Simulation summary

4H-zinc sulfide, +0.8% (10-10) biaxial strain | PBEsol | cell length c 12.48 angstrom | density 4.178 g/cm³ | average nearest-neighbor distance 2.321 angstrom | minimum first-shell coordination distance d_min of Zn 2.321 angstrom | longest Zn–X distance (X = first-shell neighbor) 2.333 angstrom | perpendicular strain ε⊥ along the (10-10) normal -0.674 %; vs experimental value: unstrained ZnS (4H, P63mc): a = 3.82, c = 12.48 Å; unstrained ZnS (α (hexagonal), P63mc): density 4.09 g/cm³ (theoretical density)
Al1 B2 N4 Sc1 (space group Pm, #6) | PBE | density 3.175 g/cm³ | average nearest-neighbor distance 1.606 angstrom | a 4.798 angstrom | lattice parameter b 2.772 angstrom | cell length c 5.886 angstrom | β (conventional cell) 92.06 °
Ta2NbN3 (space group P-6m2) | LDA (VWN) | DOS near EF (about ±0.4 eV) 0.270 states/eV per atom
Ga1 N4 Y3 (space group P3m1, #156) | HSEsol | computed minimum direct band gap 2.134 eV
TiC (space group Fm-3m), on the lattice of ZrC | PBEsol | average nearest-neighbor distance 2.336 angstrom | Ti-site bond length averaged over the 6 nearest neighbours 2.336 angstrom
ZrRuP (zirconium ruthenium phosphide) (space group P-62m, #189), lattice fixed to that of TiRuP | PBEsol | DOS near EF (about ±0.2 eV) 0.592 states/eV per atom
Cu1 La1 O4 Sr1 (space group Cmmm, #65), -0.8% (001) biaxial strain | r2SCAN | mean atomic volume 13.1 Å³ per atom
Al1 Co2 Ir1 (space group Immm, #71), -1.5% uniaxial deformation along [100] | LDA | net magnetization 0.78 μB per atom
C6 Pb1 Si5 (space group P31m, #157) | GFN1-xTB (tight binding) | harmonic mean of the directional hole effective masses 1.016 m0 | polycrystalline shear modulus in the Voigt-Reuss-Hill approximation 117.1 GPa | Young's modulus E in the Hill approximation 290.3 GPa | C11 358.2 GPa | C12 116.5 GPa
Ge2 Ni3 Zn3 (space group Pm, #6), +1.5% (001) biaxial strain | PBE | DOS near EF (about ±0.2 eV) 0.400 states/eV per atom
ordered Hf0.75Zr0.25O2 (space group P-4m2, #115), +1.5% axial strain along [100] at fixed cross-section | PBE | strain energy 2.492 meV per atom | stress along the uniaxial loading direction (positive for tension) 5.106 GPa
HfSSe (space group P3m1), +0.75% uniaxial strain along [1-100] | PBE+D3(BJ) | strain energy 0.466 meV per atom | stress along the uniaxial loading direction (positive for tension) 0.929 GPa
Ga1 In3 S2 Se2 (space group R3m, #160) | MACE-MPA-0+D3(BJ) (machine-learned potential) (remark: without LO-TO splitting) | top zone-centre optical mode 287 1/cm
C1 O6 Si2 (space group C222, #21) | HSE06 | computed Eg 7.69 eV
SrTiO3 (strontium titanate) (space group R3m, #160), lattice fixed to that of BaTiO3 | PBE (remark: without LO-TO splitting) | top zone-centre optical mode 561 1/cm; vs experimental value: unstrained SrTiO3 (cubic perovskite, Pm-3m): highest zone-centre phonon 546 cm⁻¹ (earlier experimental reports)
Bi1 Pd1 (space group Cmc21, #36), -0.5% (001) biaxial strain | PBE (remark: doubtful) | strain energy 0.359 meV per atom
ordered In0.75Ga0.25Se (space group P3m1, #156), -1% uniaxial deformation along [11-20] | PBE+D3(BJ) | a 3.961 angstrom | cell length c 16.63 angstrom | density 5.400 g/cm³ | average nearest-neighbor distance 2.611 angstrom | minimum first-shell coordination distance d_min of In 2.626 angstrom | longest In–X distance (X = first-shell neighbor) 2.788 angstrom
GaSc3O6 (space group R3), +2% biaxial strain in the (0001) plane, other dimensions held | PET-OMAD-S (machine-learned potential) | strain energy 12.58 meV per atom | half-trace of the in-plane stress tensor (compression negative) 8.755 GPa
Pb3C2Ge (space group P63mc) | LDA | computed Eg 0.00 eV
NaAgF2 (space group P3m1) | PET-MAD-S 1.6 (machine-learned potential) | C44 5.37 GPa | Poisson's ratio (Voigt–Reuss–Hill average) 0.419 | longitudinal sound speed in the polycrystalline material 3.717 km/s | speed of sound (shear waves, polycrystal) 1.389 km/s | Debye temperature (elastic) 197.7 K
ordered Sc0.5In0.5N (space group Cm, #8) | PBE | harmonic mean of the directional hole effective masses 0.548 m0
Mo1 W2 Zr1 (space group P2/m, #10) | EAM (force field) | frequency of the lowest Γ-point optical mode (negative values denote imaginary frequencies) 106.2 1/cm
ordered Zr0.375Ti0.625Si (space group Pmm2, #25) | PBE | longest Si–X distance (X = first-shell neighbor) 3.265 angstrom
Pt (platinum) | GFN1-xTB (tight binding) | C11 198.0 GPa | C12 188.0 GPa | C44 -15.75 GPa; vs experimental value: C11 346.7 GPa (fcc, 298 K), C12 251 GPa (fcc), C44 76.5 GPa (single crystal, 300 K)